Computed values

## Au₃Cu₃Sn₂ (Amm2)
PBE results
remark: doubtful: it includes the strain energy of another functional's geometry
energy of formation: 0.0 eV/atom

## Sn₂GeSi (Cm)
MS2 results
remark: doubtful: it includes the strain energy of another functional's geometry
energy of formation: 0.2 eV/atom

## PtHg₄ (Im3̄m)
SevenNet-0 (machine-learned potential) results
energy of formation: -0.1 eV/atom
experimental value: formation enthalpy -82 kJ/mol (quoted)

## InGaAl₂N₄ (P3m1)
rSCAN results
energy of formation: -0.9 eV/atom

## CdInGaO₄ (Imma)
PBE results
energy of formation: -1.5 eV/atom

## InGaS₂ (P6̄m2)
PBE+D3(BJ) results
energy of formation: -0.6 eV/atom

## Sc₂InGaSe₆ (R3)
SevenNet-0 (machine-learned potential) results
energy of formation: -1.0 eV/atom

## t-ZrO₂
PBE results
remark: doubtful: it includes the strain energy of another functional's geometry
energy of formation: -3.4 eV/atom
experimental value: ZrO2 (monoclinic, P21/c): formation enthalpy -259 kcal/mol (298 K)

## Zn3B2VO8 (Pmc21)
PBE+U results
energy of formation: -2.3 eV/atom

## Pt₆Au₅Zn (P6̄m2)
PET-MAD-S 1.6 (machine-learned potential) results
energy of formation: 0.0 eV/atom

## Sn₃SiGe₄ (P3m1)
PBEsol results
energy of formation: 0.1 eV/atom

## Ti₄Ni₃P₈ (P4̄m2)
r²SCAN results
remark: doubtful: it includes the strain energy of another functional's geometry
energy of formation: -0.8 eV/atom

## Gd₂Rh₁₅Ga₂C₃ (R3̄m)
PBE+U results
energy of formation: -0.1 eV/atom

## Mo₃Cr₃Ge₂ (R32)
PET-OMat-S (machine-learned potential) results
energy of formation: -0.1 eV/atom

## Co₄S₅F₃ (Imm2)
PBE results
energy of formation: -0.6 eV/atom

## BaMg2P2 (P-3m1)
LDA results
energy of formation: -1.0 eV/atom

## BaCaPd₄Sb₄ (I4/mmm)
PET-OMAD-S (machine-learned potential) results
energy of formation: -0.6 eV/atom

## La2Sc2InN5 (C2/m)
LDA results
energy of formation: -1.4 eV/atom

## NiCu₂Al (Cmmm)
rev-vdW-DF2 results
remark: doubtful: it includes the strain energy of another functional's geometry
energy of formation: -0.2 eV/atom

## LaAl₂Zn₂ (P3̄m1)
PBE+D3(BJ) results
energy of formation: -0.1 eV/atom

## Be₂Zn₃S₄Se (R3m)
PBE results
energy of formation: -0.8 eV/atom

## Sn₄Se₅Te₃ (P3m1)
PBE+D3(BJ) results
energy of formation: -0.1 eV/atom

## NaAgHgTe₂ (P4̄m2)
PET-OMAD-S (machine-learned potential) results
energy of formation: -0.3 eV/atom

## Pb₄SSe₃ (Pmm2), started as Pm
r2SCAN+rVV10 results
energy of formation: -0.7 eV/atom

## Ta₃Ru₂Rh₂Co₅ (Pmm2)
MACE-MPA-0 (machine-learned potential) results
energy of formation: -0.3 eV/atom

## ScInN₂ (I4₁/amd)
MACE-MPA-0 (machine-learned potential) results
energy of formation: -0.8 eV/atom

## Ba₂GaSbO₆ (P4/mmm)
r²SCAN results
remark: doubtful: it includes the strain energy of another functional's geometry
energy of formation: -2.4 eV/atom

## Ni3Al4 (C2/m)
r²SCAN results
remark: doubtful: it includes the strain energy of another functional's geometry
energy of formation: -0.5 eV/atom

## rock-salt ScS (Fm-3m)
PBEsol results
energy of formation: -2.0 eV/atom
experimental value: formation enthalpy -2.14 eV/atom (NaCl type, 298 K)

## wurtzite BAs (P6₃mc)
r²SCAN results
energy of formation: -0.1 eV/atom

## ScYAlN3 (P3m1)
r²SCAN results
remark: doubtful: it includes the strain energy of another functional's geometry
energy of formation: -1.7 eV/atom

## CuHgO2 (P3m1)
PBEsol results
energy of formation: -0.3 eV/atom